Calculated properties

Crystal  Symmetry  Case  experimental value  Functional  Remark  Result
B19 TiPd  Pmma  -  TiPd (Pm-3m): volume 16.08 Å³/atom (diffraction)  HSEsol  -  atomic volume 15 A^3/atom
zinc-blende InSb  F-43m, cubic  -  C44 30.2 GPa (cubic, single crystal, 298 K)  PBE+D3  -  second-order elastic constant C33 58.7 GPa; second-order elastic constant C44 26.6 GPa; second-order elastic constant C66 26.6 GPa
chalcopyrite GaAgTe2  -  -  band gap 1.32 eV (chalcopyrite, 298 K, direct)  HSE06+D3  -  calculated band gap 1.4 eV
Ru2Gd  P63/mmc, hexagonal  -  -  rev-vdW-DF2  -  atomic volume 18 A^3/atom
orthoferrite FeYbO3  -  -  saturation moment per atom 0.009 μB (orthoferrite, in a saturating field, weak ferromagnetic moment of canted antiferromagnet)  HSE06+D3  in its own antiferromagnetic order  net spin moment 0.0 μ_B/atom
La4FeSb2S10  Pbcm  -  -  HSE06+D3  -  ΔHf -1.7 eV atom⁻¹
Co3O4  Fd-3m, cubic  -  a = 8.085 Å (powder XRD)  r²SCAN+D3  D3 may have made this false  lattice parameter a 8.024 Å
KSb5S8  Pc, monoclinic  cell and ions relaxed in r2SCAN+rVV10  optical gap 1.82 eV (crystalline)  HLE17  -  calculated band gap 2.0 eV